Simulation summary

crystal & symmetry & case & theory & theoretical lowest direct bandgap [eV] & experiment \\
\hline
GaAlSb2 & Cm & - & r²SCANh & 1.028 & - \\
β-GaS & P63/mmc & input structure in space group P63/mmc & PBEsol & 1.672 & smallest direct gap = 2.83 eV (single crystal, 298 K, E0 reflection peak at zone centre, possibly excitonic, same for both polarizations) \\
InAlO3 & R3c & at the lattice parameters of BiAlO3 & SCAN & 2.508 & - \\
SiO2 & P6222 & -2% uniaxial strain along [11-20] & optB88-vdW & 6.366 & unstrained SiO2 (P42/mnm): optical gap = 8.75 eV (single crystal, 290 K, optical absorption threshold) \\